{"formula": "W5B21", "sg": "P63/m", "xc": "rVV10", "lattice parameter a [angstrom]": 9.009, "unit-cell edge length c [angstrom]": 6.407}
{"formula": "full-Heusler Ni2HfSn", "xc": "HSEsol", "lattice parameter a [angstrom]": 6.172, "observed": "a = 6.237 Å (AlCu2Mn type, powder)"}
{"formula": "Sc5Pb3", "sg": "P63/mcm", "xc": "BLYP", "lattice parameter a [angstrom]": 8.653, "unit-cell edge length c [angstrom]": 6.312, "observed": "a = 8.467, c = 6.158 Å (diffraction)"}
{"formula": "B33 HfPt", "sg": "Cmcm", "xc": "HSE06", "lattice parameter a [angstrom]": 3.342, "b-axis lattice constant [angstrom]": 10.368, "unit-cell edge length c [angstrom]": 4.305}
{"formula": "L12 ZrRh3", "xc": "r2SCAN+rVV10", "lattice parameter a [angstrom]": 3.917, "observed": "a = 3.927 Å"}
{"formula": "DyCuGe", "sg": "P63mc", "xc": "r2SCANh", "lattice parameter a [angstrom]": 4.216, "unit-cell edge length c [angstrom]": 7.284, "observed": "a = 4.231, c = 7.179 Å (polycrystal, 300 K, powder XRD)"}
{"formula": "diamond-cubic Ge", "sg": "Fd-3m", "xc": "HSEsol", "lattice parameter a [angstrom]": 5.633, "observed": "a = 5.62 Å (diamond structure)"}
{"formula": "TlAsSe2", "sg": "P21/c", "xc": "r2SCAN+D4", "lattice parameter a [angstrom]": 6.343, "b-axis lattice constant [angstrom]": 23.992, "unit-cell edge length c [angstrom]": 12.508, "interaxial angle β [degrees]": 106.84}
{"formula": "Cu3N", "sg": "Pm-3m", "xc": "HSEsol", "lattice parameter a [angstrom]": 3.775, "observed": "a = 3.807 Å (ReO3 type)"}
{"formula": "RbBiGeS4", "sg": "P21/c", "xc": "MS2", "lattice parameter a [angstrom]": 6.604, "b-axis lattice constant [angstrom]": 6.846, "unit-cell edge length c [angstrom]": 17.967, "interaxial angle β [degrees]": 107.67}
{"formula": "Re2Al", "sg": "I4/mmm", "xc": "HSEsol", "lattice parameter a [angstrom]": 2.971, "unit-cell edge length c [angstrom]": 9.441, "observed": "a = 2.98, c = 9.58 Å (powder)"}
{"formula": "CeIr2", "sg": "Fd-3m", "xc": "r²SCAN", "lattice parameter a [angstrom]": 7.584, "observed": "a = 7.571 Å (C15 Cu2Mg type)"}